formula & symmetry & system & experiment & method & result \\
\hline
In$_{5}$Ta$_{4}$Zn & P4/mmm, #123 & - & - & HSE06 & cell volume per atom 19.6 A^3/atom \\
BiGaO$_{4}$ & Cmmm, #65 & - & - & PBEsol & bulk modulus 168 GPa \\
Ni$_{2}$Li & Fd$\bar{3}$m, #227 & - & - & LDA & cell volume per atom 11.4 A^3/atom \\
Zn$_{2}$PtPd$_{3}$Ca$_{4}$ & C2, #5 & - & - & PBEsol & N(E) within ~0.2 eV of E$_{F}$ 0.402 states/eV per atom; modulus of rigidity (Hill average) 31.11 GPa; polycrystalline Young's modulus (Hill) 81.97 GPa; VRH Poisson's ratio 0.318; aggregate compressional wave velocity V$_{P}$ 4.234 km/s; v$_{t}$ (polycrystal) 2.189 km/s \\
Ni$_{2}$Co$_{3}$Pd$_{2}$ & R3m, #160 & -3% biaxial strain in the (11-20) plane & - & PBEsol & cell volume per atom 11.4 A^3/atom \\
TaWNb2Si4Sb4 & I4mm & - & - & HSE06 & cell volume per atom 17.7 A^3/atom \\
Pt$_{3}$SiGe$_{4}$ & Pm, #6 & - & - & PBEsol & lowest zone-centre optic mode frequency (negative when imaginary) 54.77 1/cm \\
Hg$_{2}$SnZn$_{3}$S$_{6}$ & P1, #1 & - & - & HSE06 & calculated E$_{gap}$ 1.41 eV \\
C10H4Cl5NO2S & P-1 & -3% uniaxial strain along [001] & unstrained C10H4Cl5NO2S (P-1): volume = 15.86 Å³/atom (294 K, diffraction) & rev-vdW-DF2 & cell volume per atom 14.9 A^3/atom \\
PbCu$_{4}$SiS$_{4}$Se$_{2}$ & Cm, #8 & -3.6% biaxial strain in the (001) plane & - & r²SCAN & cell volume per atom 19.5 A^3/atom \\
Cu$_{2}$MnMgN & P4/mmm, #123 & - & - & PBEsol & ΔE$_{f}$ 0.02 eV atom⁻¹ \\
SrS$_{3}$ (strontium trisulfide) & P$\bar{4}$2$_{1}$m, #113 & - & - & LDA & calculated E$_{gap}$ 1.42 eV \\